HSE06 hybrid DFT gives Cu5GaO4 (space group P-3m1, trigonal) a magnetization M of 0.00 Bohr magnetons per atom.

r2SCAN meta-GGA predicts that BaO7W2 (space group P-1, triclinic) has a D_calc of 6.74 g cm⁻³, a decomposition energy ΔEd (compound minus competing phases) of 22 meV atom⁻¹ and a cohesive energy (E_coh) of 6.41 eV/atom.

r2SCAN meta-GGA predicts that AlFe3YZr (space group P63mc, hexagonal) has a shear modulus G of 69 GPa and an elastic modulus of 169 GPa.

r2SCAN meta-GGA gives a (001)-oriented surface of CdS4Y2 (space group I-4m2, tetragonal) an ionization energy of 6.13 eV.

HSEsol gives Br2Cl9Cs4ISb2 (space group P4/mmm, tetragonal) a V/N of 33.5 Å^3/atom.

r2SCAN meta-GGA predicts that As2Co2GeNa3Ni (space group Pmmn, orthorhombic) (NM calculation) has a D_calc of 4.93 g cm⁻³, a cohesive energy (E_coh) of 3.27 eV/atom and a Fermi-level density of states of 0.716 per eV per atom.

r2SCAN meta-GGA gives a (010)-oriented surface of As2BaHg2O8 (space group P21/c, monoclinic) an ionization energy of 6.59 eV.

r2SCAN+U gives BaFe4MnO8 (space group P-31m, trigonal) a D_calc of 4.95 g cm⁻³ and a decomposition energy ΔEd (compound minus competing phases) of 30 meV atom⁻¹.

r2SCAN+U predicts that NiPd2F6 (space group Pbca) has a formation energy of -1.70 eV/atom.

r2SCAN meta-GGA predicts that Ca2MnO3 (space group R3m) has a magnetization M of 0.00 Bohr magnetons per atom.

r2SCAN meta-GGA gives IrNi6 (space group C2, monoclinic) a magnetization M of 0.76 Bohr magnetons per atom.

HSE06 hybrid DFT gives O7V2Zn2 (space group P-1, triclinic) a computed bandgap of 3.72 eV.

HSEsol predicts that HgNi3O8Sb (space group R-3m, rhombohedral) has a computed bandgap of 1.45 eV.

r2SCAN meta-GGA gives Ba4GeC3 (space group C2/m) a formation energy of -0.32 eV/atom.

r2SCAN+rVV10 gives BaC5Ga4 (space group Pm, monoclinic) a D_calc of 5.02 g cm⁻³, a decomposition energy ΔEd (compound minus competing phases) of 44 meV atom⁻¹, a cohesive energy (E_coh) of 5.51 eV/atom and a Fermi-level density of states of 0.17 per eV per atom.

r2SCAN meta-GGA predicts that Hf3Mn3C (space group Fd-3m) has a formation energy of -0.40 eV/atom.

r2SCAN meta-GGA predicts that HfMo2Mn (space group P1) has a formation energy of -0.07 eV/atom.

HSE06 hybrid DFT predicts that B18Cl32Co3N18Ni4V9 (space group P3m1, trigonal) has a computed minimum vertical gap between the valence and conduction bands of 2.29 eV.

r2SCAN meta-GGA predicts that NbV2Pd9 (space group I4/mmm) has a formation energy of -0.33 eV/atom.

r2SCAN meta-GGA gives MoN4W (space group Pmma, orthorhombic) a magnetization M of 0.00 Bohr magnetons per atom.

DFT-LDA gives rock-salt NTh (space group Fm-3m, cubic) a formation energy of -1.85 eV/atom. Experimentally, NTh (Fm-3m) has a formation enthalpy of -391.2 kJ/mol (298.15 K, National Bureau of Standards selected value).

r2SCAN meta-GGA predicts that AlMn2Mo (space group Fm-3m, cubic) has a highest magnetic moment on any atom of 3.40 Bohr magnetons, a magnetization of 1.07 T, a modulus of the electron spin polarization P(EF) of 16 % and an energy change from FM to the most stable non-FM ordering of 110 meV per magnetic atom.

r2SCAN+U gives CoGaNbO6 (space group P321, trigonal) a magnetization M of 0.00 Bohr magnetons per atom.

r2SCAN+rVV10 gives S7TiV2 (space group P21/m, monoclinic) a V/N of 18.4 Å^3/atom.